| Formula | Space group | Case | Method | Mean atomic volume [Å³ per atom] | experimental value |
|---|---|---|---|---|---|
| tin tungsten oxide SnWO₅ | I4mm | under 3 GPa pressure | PW91 | 18.6 | - |
| barium tin zirconium oxide Ba₂SnZrO₆ | P4/mmm | - | MACE-MPA-0 (machine-learned potential) | 15.0 | - |
| SiMo4Ge7 | Pm | -0.5% biaxial strain in the (001) plane | PET-OMAD-S (machine-learned potential) | 15.1 | - |
| ordered W₀.₅Mo₀.₅SSe | Cm | - | PET-MAD-S 1.6+D3(BJ) (machine-learned potential) | 19.3 | - |
| ordered ZnSe₀.₂₅S₀.₇₅ | P4̄3m | under 5 GPa pressure | LDA | 18.7 | - |
| Nb₄CN₃ | P3̄m1 | +1% [0001] uniaxial strain | SevenNet-0 (machine-learned potential) | 11.4 | - |
| tantalum oxide Ta₂O₅ | I4/mmm | under 6 GPa pressure | PET-OMAD-S (machine-learned potential) | 18.1 | Ta2O5 (Pmmm) at ambient pressure: volume 12.73 Å³/atom (diffraction) |
| indium scandium oxide InScO₃ | R3c | - | GGA-PBE | 12.6 | - |